First-principles data

Compound	Symmetry	Case	Functional	Volume per atom [A^3/atom]	experiment
Pd7In	Fm-3m	-	PET-MAD-S 1.6 (machine-learned potential)	15.4	-
yttrium orthoniobate	I4_1/amd, No. 141	-	PET-OMAD-S+D3(BJ) (machine-learned potential)	14.1	YNbO4 (C2/c): volume 12.22 Å³/atom (diffraction)
ordered Mg0.75Zn0.25O	P4/mmm, No. 123	-	DFT-PBEsol	9.4	-
ordered Mo0.75W0.25N	P-6m2, No. 187	uniaxial strain ∥ [11-20]: -1.6%	DFT-HSE06	9.8	-
BaMgAl	I4/mmm, No. 139	uniaxial strain ∥ [110]: -2%	DFT-PBEsol	30.5	-
V4C3	Cmmm, No. 65	-	SCAN+rVV10	9.8	-
ordered Al0.75In0.25Se	Pm-3m, No. 221	-	TM	20.9	-
ordered W0.5Mo0.5	Cmmm, No. 65	-	SCAN+rVV10	15.6	-
ScZrFeCo	P4mm	-	AM05	15.0	-
Sr2InSi	Amm2, No. 38	-	DFT-HSE06	32.1	-
V2Co3	I4/mmm, No. 139	-	DFT-r2SCAN	11.4	-
gallium monophosphide	P4_2/mnm, No. 136	-	GFN1-xTB (tight binding)	23.7	GaP (F-43m): volume 20.24 Å³/atom (diffraction)
Hf2GeN4	I-42d, No. 122	uniaxial strain ∥ [001]: -1.2%	DFT-r2SCAN	12.7	-
MgCu2GeTeSe3	Cm, No. 8	-	DFT-PBEsol	23.6	-
Sn6Si3Ge	R3m	-	vdW-DF2	32.7	-
ordered LaHg0.75Zn0.25	P4/mmm, No. 123	at a pressure of 8 GPa	DFT (LDA)	24.3	-
BaPdSi3	Fmm2, No. 42	-	vdW-DF2	22.3	-
ZrZnBi	I4/mmm, No. 139	-	PET-OMat-S (machine-learned potential)	23.1	-
NaTlCdS2	C2/m, No. 12	-	optB88-vdW	26.0	-
Bi4Se4I3Br	Cm	-	PET-OMat-S+D3(BJ) (machine-learned potential)	33.9	-
ordered Zn0.5Hg0.5Se	P3m1, No. 156	-	DFT-r2SCAN	26.0	-
Ti3Pd5	P4/mmm, No. 123	(110)-plane biaxial strain: -0.8%	MEAM (force field)	15.1	-
wurtzite zinc monosulfide	P6_3mc, No. 186	-	CHGNet 0.3.0+D3(BJ) (machine-learned potential)	19.5	volume 19.81 Å³/atom (diffraction)
ordered Mg0.25Zn0.75O	P-43m, No. 215	-	DFT-PBEsol	11.8	-
MAX-phase Ti2AlN	-	uniaxial strain ∥ [1-100]: +2%	DFT-HSE06	13.1	-
Ru7Rh2	P-31m	-	DFT-r2SCAN	13.6	-
CsMg3ZnPAs2	Pmm2, No. 25	-	DFT-PBEsol	24.6	-
Ga4AlInN2As4	P1, No. 1	-	PET-OMat-S (machine-learned potential)	19.8	-
CdZn3S2Se2	Pm	-	HISS	22.4	-
BaZnOTe	P3m1, No. 156	-	DFT-HSE06	25.8	-
ordered W1.5Mo1.5Al	P-4m2, No. 115	-	PET-OMat-S (machine-learned potential)	15.6	-
LuTaS4	C2/c, No. 15	-	DFT-PBEsol	20.2	-